First-principles data

RhSi (P21/c, no. 14); BLYP; a-axis length 4.716 Å; b lattice parameter 4.594 Å; c-axis lattice parameter 5.830 Å; unit-cell angle β 113.76 degrees [experiment: a = 4.589, b = 4.573, c = 5.524 Å (powder, on the paper's own axes)]
A15 Cr3Si; optB88-vdW; C33 472 GPa; C44 134 GPa; C66 134 GPa [experiment: C44 = 128.7 GPa (single crystal, ultrasonic wave speeds)]